First-principles data

According to DFT (PBEsol), orthorhombic trilithium bismuthide (#71) (remark: doubtful) has a direction-averaged optical dielectric constant of 12.62 and a directionally averaged long-wavelength refractive index of 3.552.

At the DFT (PBE) level, the neutral point defect V_Pb in rock salt lead monoselenide (#225) (Pb-rich environment, 32 atoms per supercell) shows an E_f of 2.45 eV.

At the r2SCAN+D3(BJ) level, a two-dimensional crystal of 1T-tantalum disulphide (#164) (N = 2 layers) shows a WF of 5.14 eV. In experiments on TaS2 (P-3m1), the work function is 5.2 eV.

According to PET-MAD-S 1.6 (machine-learned potential), the point defect Sb_Te (site 3 of 5) in monoclinic Mg2BeCd2Te5 (#8) (1 out of 15) has a substitution energy E_sub of 1.92 eV.

According to DFT (PBEsol), V2CP MAX phase has a D(E) averaged from about 0.4 eV below to about 0.4 eV above E_F of 0.457 states/eV per atom.

According to DFT-LDA, a (110) film of InSb (about 14 Å thick) has a valence band maximum below the vacuum level of 4.68 eV.

At the DFT (PBEsol) level, a (110) film of CoNiAl2 (about 10 Å thick, with Cu for the outermost Al) shows a D(E) averaged from about 0.2 eV below to about 0.2 eV above E_F of 0.757 states/eV per atom, a spin polarisation of the electronic states near the Fermi level of -24.54 % and a highest spin moment of any atom of 1.197 μ_B.

At the DFT (PBE) level, CaMgGe (F-43m) shows a lowest optical-branch frequency at the BZ center (negative for an imaginary mode) of 199.0 cm^-1.